MEAM (force field) gives CoFe in Cmm2 (ε_biax = +3% in the (010) plane) an E_strain of 23.34 meV atom⁻¹ and a ⟨σ∥⟩ (tension positive) of 10.22 GPa. GFN1-xTB (tight binding) predicts that zinc-blende GaAs in F-43m (+1.5% shear strain between [110] and [001]) has an E_strain of 0.541 meV atom⁻¹ and a shear stress τ of 0.501 GPa. PBE+D3(BJ) gives In₂SeS in P-6m2 a cell parameter a of 3.960 angstrom, a lattice constant c of 16.36 angstrom, a theoretical density of 5.095 g/cm^3 and an average nearest-neighbour interatomic distance of 2.598 angstrom. When GaSb (F-43m) is measured, the highest zone-centre phonon is 226 cm⁻¹ (by Raman scattering, on a bulk sample). SevenNet-0 (machine-learned potential) gives zinc-blende GaSb in F-43m (+3% biaxial strain in the (001) plane, other dimensions held) (remark: without LO-TO splitting) a highest optical phonon frequency at Γ of 167 cm⁻¹. PET-MAD-S 1.6 (machine-learned potential) predicts that gallium mononitride has a lowest ω_opt(Γ) (< 0 if imaginary) of 141.7 cm⁻¹. In the lab, unstrained HgSe (F-43m) shows a highest zone-centre phonon of 132 cm⁻¹ (far-infrared reflectivity). Stillinger-Weber (force field) predicts that zinc-blende mercury(II) selenide (ε_biax = -2.4% in the (111) plane) (remark: without LO-TO splitting) has a highest optical phonon frequency at Γ of 223 cm⁻¹. MACE-MPA-0 (machine-learned potential) predicts that RhCu in Pmma has a lowest ω_opt(Γ) (< 0 if imaginary) of 98.04 cm⁻¹. PW91 predicts that 4H-germanium (ε_biax = +2% in the (0001) plane) has a lowest ω_opt(Γ) (< 0 if imaginary) of 45.96 cm⁻¹. DFT (PBEsol) predicts that Ru₂IrNi in P2/m (20 GPa) has a first-shell Ni bond distance (max.) of 2.608 angstrom and a ΔV/V0 of -5.256 %. When Ge7Sn (alloy, Fd-3m) is measured, the band gap is 0.44 eV (film, 295 K, micro-photoluminescence peak of the direct band-edge emission). HSE03 gives Ge₇Sn in P3m1 (ε_biax = +1.5% in the (0001) plane) (remark: doubtful: the step to a band edge, which was taken from another method's bands, may not hold here) a computed band-gap energy of 0.00 eV. EAM (force field) gives Ta₂MoCo₉ in R-3m (remark: without LO-TO splitting) a highest optical phonon frequency at Γ of 296 cm⁻¹. In the lab, FeBO3 (R-3c) shows a volume of 8.95 Å³/atom (diffraction). r2SCAN meta-GGA predicts that calcite-type iron(III) borate (remark: not the ground state) has an atomic volume of 9.0 Å³ per atom. DFT-LDA gives Mn₃PtN in P-4m2 a net magnetic moment μ of 0.00 Bohr magnetons per atom. DFT (PBE) predicts that Ca₂ZrHfO₆ in I4/m has a theoretical density of 5.550 g/cm^3, an average nearest-neighbour interatomic distance of 2.161 angstrom, a cell parameter a of 5.685 angstrom, a lattice constant c of 8.254 angstrom and a ⟨d⟩ from the Hf site to its 6 NNs of 2.081 angstrom. PBE+D3(BJ) predicts that ZrSnS₃Se in P3m1 (ε_biax = -2.4% in the (0001) plane) has an E_strain of 13.14 meV atom⁻¹ and a ⟨σ∥⟩ (tension positive) of -3.917 GPa. DFT (PBE) predicts that CsBiO₂ in C2/c has a theoretical density of 5.912 g/cm^3, an average nearest-neighbour interatomic distance of 2.329 angstrom, a cell parameter a of 8.469 angstrom, a unit cell dimension b of 9.773 angstrom, a lattice constant c of 6.088 angstrom and an angle β between the conventional lattice vectors a and c of 123.5 °.